Calculated properties

PBEsol+SOC run on Eu₂H₃F (space group P3̄m1) finished: net spin moment = 2.32 Bohr magnetons per atom
vdW-DF-cx+U run on MoCuO₄-III (space group P1̄), (001) plane strained biaxially by +2% finished: net spin moment = 0.17 Bohr magnetons per atom
HSE12s run on Fe₂Pt₃Pd₇ intermetallic (space group C2/m) finished: net spin moment = 0.94 Bohr magnetons per atom
r²SCAN run on Fe2Mn3Pt2Ni (space group Pmm2) finished: net spin moment = 2.34 Bohr magnetons per atom
OFR2 run on MnAu₄Zn₃ intermetallic (space group I4/mmm) finished: net spin moment = 0.50 Bohr magnetons per atom
HSE06 run on RuCoCuAl (space group P4mm), +2.25% shear strain between [001] and [110] (remark: doubtful: the run may have ended in a false, metastable or unconverged electronic or spin state) finished: net spin moment = 0.63 Bohr magnetons per atom
M05-2X run on lanthanum chromium aluminum oxide La₂CrAlO₆ (space group P4/mmm) (remark: not the ground state) finished: net spin moment = 0.30 Bohr magnetons per atom
PBEsol run on MnNi intermetallic (space group Cmmm) (remark: doubtful) finished: net spin moment = 0.74 Bohr magnetons per atom
r²SCAN run on cobalt silicide Co₃Si (space group Pm3̄m), ferromagnetic (111) sheets with alternating magnetization finished: net spin moment = 0.00 Bohr magnetons per atom
BLYP run on Fe2Co3 (space group P3m1), -1% uniaxial strain along [0001] finished: net spin moment = 1.71 Bohr magnetons per atom
PBEsol run on L12 InNi₃ finished: net spin moment = 0.17 Bohr magnetons per atom
PBEsol run on TaRuCoGa intermetallic (space group F4̄3m) finished: net spin moment = 0.24 Bohr magnetons per atom
PBEsol run on vanadium copper telluride VCuTe₂ (space group P2₁/m), spin-parallel state finished: net spin moment = 0.49 Bohr magnetons per atom
PBEsol+SOC run on plutonium iridium silicide PuIr₂Si₂ (space group P4/nmm), +2.25% uniaxial strain parallel to [110] (remark: not the ground state) finished: net spin moment = 0.90 Bohr magnetons per atom
PBE+U run on Gd₄NiIn₆Ga₆ intermetallic (space group Im3̄m) finished: net spin moment = 0.00 Bohr magnetons per atom
HSE06 run on SrMnCdP (space group P4/nmm) finished: net spin moment = 1.16 Bohr magnetons per atom
r²SCAN run on Ti₂NbCo₃ intermetallic (space group Amm2) finished: net spin moment = 0.70 Bohr magnetons per atom
MVS run on ScIrFeB2 (space group I-4m2) finished: net spin moment = 0.50 Bohr magnetons per atom
HSE06 run on Mo₃Fe intermetallic (space group Pm3̄n), keeping the V₃Fe lattice finished: net spin moment = 0.64 Bohr magnetons per atom
HSE06 run on nickel sodium manganese oxide NiNa₂Mn₂O₆ (space group R3), keeping the NiAg₂Mn₂O₆ lattice finished: net spin moment = 0.18 Bohr magnetons per atom
TPSS run on cesium osmium fluoride CsOsF₆ (space group R3̄m), +0.5% uniaxial strain parallel to [11̄00] finished: net spin moment = 0.38 Bohr magnetons per atom
MVS run on Heusler AlVMn₂ (space group Fm3̄m) (remark: doubtful) finished: net spin moment = 0.98 Bohr magnetons per atom; vs measured: saturation moment per atom 0.485 μB (full Heusler, 5 K, magnetisation)
optB88-vdW run on VAu2 (space group Immm) (remark: not the ground state) finished: net spin moment = 0.56 Bohr magnetons per atom
OFR2 run on molybdenum manganese selenide Mo₃MnSe₈ (space group R3̄m) finished: net spin moment = 0.16 Bohr magnetons per atom
HSE06+D3(BJ) run on hafnium zirconium vanadium sulfide HfZrVS₆ (space group R3) finished: net spin moment = 0.12 Bohr magnetons per atom
HSE06 run on calcium manganese bismuth oxide Ca₂MnBiO₆ (space group C2/m), -1.6% uniaxial strain parallel to [010] finished: net spin moment = 0.36 Bohr magnetons per atom
r²SCAN run on iron cobalt silicide FeCo₃Si₂ (space group C2/m), C2/m-type order, 41% pairs of dissimilar atoms finished: net spin moment = 0.94 Bohr magnetons per atom
PBEsol+SOC run on NaUO3 (space group Pm-3m) finished: net spin moment = 0.16 Bohr magnetons per atom
r²SCAN run on PrSCl (space group P4/nmm), +3.6% shear strain between [110] and [001] finished: net spin moment = 0.67 Bohr magnetons per atom
HSE06 run on UIrAl intermetallic (space group P6̄2m) finished: net spin moment = 0.72 Bohr magnetons per atom; vs measured: net moment 0.32 μB/atom (at a low temperature, by magnetisation measurements, on a single crystal)
PBEsol run on Ir5Co (space group C2/m), spins 120° spiral (remark: doubtful) finished: net spin moment = 0.00 Bohr magnetons per atom
LDA run on Ni (space group Fm-3m) finished: net spin moment = 0.58 Bohr magnetons per atom; vs measured: saturation moment per atom 0.604 μB (fcc)